Computed values

Within DFT-PBE, CO2 (space group R32) (remark: without LO-TO splitting) is found to have an ω$_{max}$(Γ) of 1197 cm-1. In the lab, CO2 (alpha-CO2 (cubic), Pa-3) shows a highest zone-centre phonon of 2344 cm⁻¹ (film, 65 K, infrared transmission spectroscopy). TiSnS$_{3}$Se (space group P3m1) (+2.4% (0001) biaxial strain) was studied in PBE+D3(BJ) (remark: without LO-TO splitting), where its ω$_{max}$(Γ) equals 347 cm-1. Within PET-OMat-S (machine-learned potential), Cu$_{2}$SbBi (space group P-6m2) (remark: without LO-TO splitting) is found to have an ω$_{max}$(Γ) of 193 cm-1. Within DFT-PBEsol, ScGa2AlO6 (space group R3) (remark: without LO-TO splitting) is found to have an ω$_{max}$(Γ) of 676 cm-1.